Simulation summary

r2SCAN predicts that HfPd₃ (#166) has a formation energy of -0.9 eV/atom. Experimentally, HfPd3 (P63/mmc) has a formation enthalpy of -354 kJ/mol (powder, direct synthesis calorimetry).